First-principles data

LAK gives IrGe [Pnma, orthorhombic] a formation energy of -0.3 eV/atom. When it is measured, the formation enthalpy is -66.21 kJ/mol (direct synthesis calorimetry).

DFT-r2SCAN predicts that GaAlZnV [I-4m2, tetragonal] (superlattice with 3/3 periodicity) has a volume of 14 Å³/atom.

DFT-PBEsol gives Zr2ScLaP4 [P2/m, monoclinic] (superlattice with 1/1 periodicity) a volume of 20 Å³/atom.

DFT-HSE06 predicts that Ga2AuPdZr2 [P-6m2, hexagonal] (superlattice with 1/1 periodicity) has a computed band gap of 0.0 eV.

AM05 predicts that CoFeRu4Sc6 [Pmmm, orthorhombic] (superlattice with 1/1 periodicity) has a net magnetic moment of 0.1 μB/atom.

DFT-HSE06 gives Cu3KCs2AsP [R3m, rhombohedral] a density of 4.255 g/cm³, a mean distance to the nearest neighbour of 2.761 Å, a lattice constant a of 6.297 Å, a lattice constant c of 20.50 Å and a mean distance from Cs to its 14 nearest neighbours of 3.730 Å.

PET-OMAD-S (machine-learned potential) predicts that AgCuRh2Zr8 [Pmma, orthorhombic] (superlattice with 2/2 periodicity) has a volume of 19 Å³/atom.

DFT-HSE06 predicts that AuW3 [Pm-3n, cubic] has a formation energy of 0.4 eV/atom.

r2SCAN+rVV10 gives a sheet of In2Ca2S5 (bilayer, parallel stacking, S above subsurface S) an ionization energy of 5.9 eV.

DFT-r2SCAN gives Co4FeW [F-43m, cubic] a density of states within about 0.4 eV of the Fermi level of 1.102 states/eV per atom, a spin polarisation near the Fermi level of -48.68 % and a largest spin moment on one atom of 2.752 μB.

HLE17 predicts that orthorhombic Cu2GeSe3 [Imm2] has a density of states within about 0.4 eV of the Fermi level of 0.166 states/eV per atom.

DFT-HSE06 gives Mo2V [P-3m1, trigonal] a computed band gap of 0.0 eV.

M11 gives VSc2PO8 [P2/c, monoclinic] (superlattice with 2/2 periodicity) a computed band gap of 10.4 eV. In experiments on ScV0.5P0.5O4 (alloy, I41/amd), the band gap is 3.46 eV (295 K, diffuse reflectance).

DFT-PBEsol gives Al2InGd [P4/mmm, tetragonal] a net magnetic moment of 1.7 μB/atom.

DFT-r2SCAN gives rock-salt CdS [Fm-3m] a volume of 20 Å³/atom. In experiments on CdS (F-43m), the volume is 24.81 Å³/atom (diffraction).

DFT-PBEsol predicts that Al2PdMn [P4/mmm, tetragonal] has a volume of 13 Å³/atom.

DFT (LDA) predicts that Ag4SbBi [F-43m, cubic] has a density of states within about 0.4 eV of the Fermi level of 0.364 states/eV per atom.

SevenNet-0 (machine-learned potential) gives MgCaPN3 [Cm, monoclinic] (superlattice with 1/1 periodicity) a shear modulus (Hill average) of 53.90 GPa, a Young's modulus (Hill average) of 142.1 GPa, a highest zone-centre vibration of the computed cell of 968.7 cm⁻¹, a Poisson's ratio (Hill average) of 0.318, a longitudinal speed of sound in a polycrystal of 8.200 km/s and a transverse speed of sound in a polycrystal of 4.239 km/s.

rev-vdW-DF2 gives Al2SeSCl2 [Pm, monoclinic] a median energy of the optical transitions of 7.127 eV.

SevenNet-0 (machine-learned potential) gives AlGaNi2Fe2Ti2 [P-4m2, tetragonal] a shear modulus (Hill average) of 20.24 GPa, a Young's modulus (Hill average) of 58.56 GPa, an elastic constant C11 of 210.3 GPa, an elastic constant C12 of 167.0 GPa, an elastic constant C13 of 169.8 GPa and an elastic constant C33 of 215.4 GPa.

DFT-r2SCAN predicts that Sn2Ir2Li [Pmmn, orthorhombic] has a formation energy of -0.3 eV/atom.

TASK predicts that PdLuLiGe [F-43m, cubic] has a mean electron effective mass of 0.31 m_e.

BEEF-vdW predicts that a sheet of Ga2Mn2Se5 (remark: not the ground state) has a work function of 4.3 eV.

DFT-r2SCAN gives Co2Nb2SiGe [Pmc21, orthorhombic] (superlattice with 4/4 periodicity) a density of states within about 0.4 eV of the Fermi level of 0.503 states/eV per atom.